{"compound": "trigonal CsLiZnF₆", "space_group": "P312, trigonal", "method": "r2SCAN", "remark": "doubtful: two programs disagree under PBEsol", "c lattice constant [angstrom]": 6.389}
{"compound": "tetragonal BaZnBiF", "space_group": "P4/nmm, tetragonal", "method": "r2SCAN", "remark": "doubtful", "c lattice constant [angstrom]": 9.764}
{"compound": "beta-BeO", "system": "uniaxial strain ∥ [100]: +1.5%", "method": "r2SCAN", "c lattice constant [angstrom]": 2.677, "ρ [g/cc]": 2.899, "mean nearest-neighbour (NN) spacing [angstrom]": 1.617, "minimum first-shell distance around Be [angstrom]": 1.617, "longest Be–neighbour distance in the first coordination sphere [angstrom]": 1.680, "average lateral strain [%]": -0.369, "observed": "unstrained BeO (β, P42/mnm): a = 4.75, c = 2.74 Å (high-temperature phase, prepared at 2100 C, X-ray diffraction); unstrained BeO (β, tetragonal, P42/mnm): density = 2.69 g/cm³ (theoretical density, high-temperature phase)"}
{"compound": "Mg2CdZn3O6", "space_group": "P3m1", "system": "+1.6% biaxial strain in the (10-10) plane", "method": "r2SCAN", "c lattice constant [angstrom]": 15.29, "ρ [g/cc]": 6.088, "mean nearest-neighbour (NN) spacing [angstrom]": 2.126, "minimum first-shell distance around Zn [angstrom]": 2.106, "longest Zn–neighbour distance in the first coordination sphere [angstrom]": 2.196, "lattice strain Δd/d0 of the (101̄0) planes [%]": -1.264}
{"compound": "trigonal Li₃CeBi₂", "space_group": "P3̄m1, trigonal", "system": "(101̄0) in-plane biaxial strain of +1.5%", "method": "PBEsol", "c lattice constant [angstrom]": 7.480, "ρ [g/cc]": 6.809, "mean nearest-neighbour (NN) spacing [angstrom]": 2.886, "minimum first-shell distance around Ce [angstrom]": 3.269, "longest Ce–neighbour distance in the first coordination sphere [angstrom]": 3.792, "lattice strain Δd/d0 of the (101̄0) planes [%]": -0.769, "observed": "unstrained Li3CeBi2 (P-3m1): a = 4.679, c = 7.478 Å (single crystal, single-crystal X-ray diffraction)"}
{"compound": "rhombohedral perovskite KNbO₃", "system": "uniaxial strain ∥ [11̄00]: +0.5%", "method": "r2SCAN", "remark": "doubtful: the cells may differ in a second way, such as a distortion that only some of them made, so their differences needn't come from the stated change", "c lattice constant [angstrom]": 6.959, "minimum first-shell distance around Nb [angstrom]": 1.888, "longest Nb–neighbour distance in the first coordination sphere [angstrom]": 2.152, "average lateral strain [%]": -0.210}
{"compound": "β-Ag₂CdI₄", "space_group": "I4̄2m, tetragonal", "system": "(100) in-plane biaxial strain of +1.2%", "method": "r2SCAN", "c lattice constant [angstrom]": 12.86, "ρ [g/cc]": 5.105, "mean nearest-neighbour (NN) spacing [angstrom]": 2.831, "minimum first-shell distance around Ag [angstrom]": 2.849, "longest Ag–neighbour distance in the first coordination sphere [angstrom]": 2.852, "lattice strain Δd/d0 of the (100) planes [%]": -1.619}
{"compound": "tetragonal Cu₂STe", "space_group": "P4̄m2, tetragonal", "system": "(100) in-plane biaxial strain of +2.4%", "method": "r2SCAN", "c lattice constant [angstrom]": 5.823, "ρ [g/cc]": 5.672, "mean nearest-neighbour (NN) spacing [angstrom]": 2.322, "minimum first-shell distance around S [angstrom]": 2.241, "longest S–neighbour distance in the first coordination sphere [angstrom]": 2.241, "lattice strain Δd/d0 of the (100) planes [%]": -3.058}
{"compound": "rhombohedral KHS", "space_group": "R3m, rhombohedral", "method": "r2SCAN", "remark": "doubtful: two programs disagree under PBEsol", "c lattice constant [angstrom]": 9.790}
{"compound": "α-PbO", "space_group": "P4/nmm, tetragonal", "system": "uniaxial strain ∥ [001]: +3%", "method": "r²SCAN+rVV10", "remark": "doubtful: the pseudopotential, basis or grid may have caused an error", "c lattice constant [angstrom]": 5.139, "observed": "unstrained PbO (P4/nmm): a = 3.967, c = 4.992 Å (2 K, diffraction)"}
{"compound": "rhombohedral In₄AlPAs₄", "space_group": "R3m, rhombohedral", "system": "uniaxial strain ∥ [112̄0]: -3%", "method": "HSE06", "c lattice constant [angstrom]": 52.10, "ρ [g/cc]": 5.146, "mean nearest-neighbour (NN) spacing [angstrom]": 2.547, "minimum first-shell distance around Al [angstrom]": 2.453, "longest Al–neighbour distance in the first coordination sphere [angstrom]": 2.550, "average lateral strain [%]": 0.774}
{"compound": "hexagonal LiNbO₂", "space_group": "P6₃/mmc, hexagonal", "system": "(101̄0) in-plane biaxial strain of +2%", "method": "r2SCAN", "c lattice constant [angstrom]": 10.64, "ρ [g/cc]": 5.563, "mean nearest-neighbour (NN) spacing [angstrom]": 2.118, "minimum first-shell distance around Li [angstrom]": 2.115, "longest Li–neighbour distance in the first coordination sphere [angstrom]": 2.170, "lattice strain Δd/d0 of the (101̄0) planes [%]": -0.694, "observed": "unstrained LiNbO2 (hexagonal, P63/mmc): a = 2.906, c = 10.447 Å (X-ray powder diffraction)"}
{"compound": "tetragonal InGaN₂", "space_group": "P4̄m2, tetragonal", "system": "(100) in-plane biaxial strain of -2%", "method": "r2SCAN", "c lattice constant [angstrom]": 4.702, "ρ [g/cc]": 6.747, "mean nearest-neighbour (NN) spacing [angstrom]": 2.000, "minimum first-shell distance around In [angstrom]": 2.124, "longest In–neighbour distance in the first coordination sphere [angstrom]": 2.130, "lattice strain Δd/d0 of the (100) planes [%]": 1.473}
{"compound": "rhombohedral Al₃B₂P₄Sb", "space_group": "R3m, rhombohedral", "method": "r2SCAN", "remark": "doubtful: two programs disagree under PBEsol", "c lattice constant [angstrom]": 46.79}
{"compound": "B2PAs", "space_group": "P-4m2", "system": "-2.4% uniaxial strain along [100]", "method": "r2SCAN", "c lattice constant [angstrom]": 4.686, "ρ [g/cc]": 4.270, "mean nearest-neighbour (NN) spacing [angstrom]": 1.982, "minimum first-shell distance around B [angstrom]": 1.958, "longest B–neighbour distance in the first coordination sphere [angstrom]": 2.050, "average lateral strain [%]": 0.275}
{"compound": "Ga5PAsSb3", "space_group": "R3m", "system": "+0.8% biaxial strain in the (10-10) plane", "method": "r2SCAN", "c lattice constant [angstrom]": 51.62, "ρ [g/cc]": 5.207, "mean nearest-neighbour (NN) spacing [angstrom]": 2.512, "minimum first-shell distance around P [angstrom]": 2.371, "longest P–neighbour distance in the first coordination sphere [angstrom]": 2.519, "lattice strain Δd/d0 of the (101̄0) planes [%]": -0.549}
{"compound": "SnFe3Ge2", "space_group": "P6/mmm", "system": "-0.5% uniaxial strain along [11-20]", "method": "r2SCAN", "c lattice constant [angstrom]": 4.049, "ρ [g/cc]": 7.609, "mean nearest-neighbour (NN) spacing [angstrom]": 2.528, "minimum first-shell distance around Fe [angstrom]": 2.517, "longest Fe–neighbour distance in the first coordination sphere [angstrom]": 2.595, "average lateral strain [%]": 0.104}
{"compound": "Cs3Au3P2", "space_group": "R-3m", "system": "+1.5% uniaxial strain along [11-20]", "method": "HSE06", "c lattice constant [angstrom]": 20.28, "ρ [g/cc]": 6.494, "mean nearest-neighbour (NN) spacing [angstrom]": 2.861, "minimum first-shell distance around Au [angstrom]": 2.386, "longest Au–neighbour distance in the first coordination sphere [angstrom]": 2.387, "average lateral strain [%]": -0.437}
{"compound": "rhombohedral LuAgSSe", "space_group": "R3̄m, rhombohedral", "system": "(112̄0) in-plane biaxial strain of -3%", "method": "r2SCAN", "c lattice constant [angstrom]": 32.35, "ρ [g/cc]": 7.418, "mean nearest-neighbour (NN) spacing [angstrom]": 2.654, "minimum first-shell distance around Se [angstrom]": 2.699, "longest Se–neighbour distance in the first coordination sphere [angstrom]": 3.110, "lattice strain Δd/d0 of the (112̄0) planes [%]": 4.272}
{"compound": "tetragonal In₃AlP₄", "space_group": "I4̄2m, tetragonal", "system": "(100) in-plane biaxial strain of -2.4%", "method": "r2SCAN", "c lattice constant [angstrom]": 11.29, "ρ [g/cc]": 4.335, "mean nearest-neighbour (NN) spacing [angstrom]": 2.426, "minimum first-shell distance around In [angstrom]": 2.528, "longest In–neighbour distance in the first coordination sphere [angstrom]": 2.547, "lattice strain Δd/d0 of the (100) planes [%]": 2.495}
{"compound": "tetragonal Ni₇Al", "space_group": "I4/mmm, tetragonal", "system": "(100) in-plane biaxial strain of +1.5%", "method": "r2SCAN", "c lattice constant [angstrom]": 14.25, "ρ [g/cc]": 8.356, "mean nearest-neighbour (NN) spacing [angstrom]": 2.452, "minimum first-shell distance around Ni [angstrom]": 2.435, "longest Ni–neighbour distance in the first coordination sphere [angstrom]": 2.540, "lattice strain Δd/d0 of the (100) planes [%]": -1.817}
{"compound": "chalcopyrite AgTlSe2", "space_group": "I-42d", "system": "-1.5% biaxial strain in the (100) plane", "method": "r2SCAN", "c lattice constant [angstrom]": 12.09, "ρ [g/cc]": 6.724, "mean nearest-neighbour (NN) spacing [angstrom]": 2.649, "minimum first-shell distance around Se [angstrom]": 2.633, "longest Se–neighbour distance in the first coordination sphere [angstrom]": 2.690, "lattice strain Δd/d0 of the (100) planes [%]": 2.265}
{"compound": "PbSnSSe", "space_group": "R3m", "system": "at 1 GPa", "method": "r2SCAN", "remark": "doubtful: the cell may not be fully relaxed", "c lattice constant [angstrom]": 41.31, "mean nearest-neighbour (NN) spacing [angstrom]": 2.957, "minimum first-shell distance around Pb [angstrom]": 2.962, "longest Pb–neighbour distance in the first coordination sphere [angstrom]": 3.047}
{"compound": "Li2ZnGeSe4", "space_group": "I-42m", "method": "r2SCAN", "remark": "doubtful: two programs disagree under PBEsol", "c lattice constant [angstrom]": 11.90}